Computed values

crystal	space group	case	functional	remark	result	experimental value
monoclinic MgScV3O8	Cc, #9	-	PBE+U	-	lattice constant a 5.955 Å; lattice constant b 10.41 Å; lattice constant c 9.607 Å; β of the conventional cell 90.50 °	-
tetragonal magnesium monoxide	P42/mnm, #136	on the lattice of ZnO	PET-OMAD-S (machine-learned potential)	without LO-TO splitting	highest zone-center phonon 602 cm-1	unstrained MgO (rocksalt, Fm-3m): highest zone-centre phonon = 396.5 cm⁻¹ (single crystal, 295 K, infrared reflectance)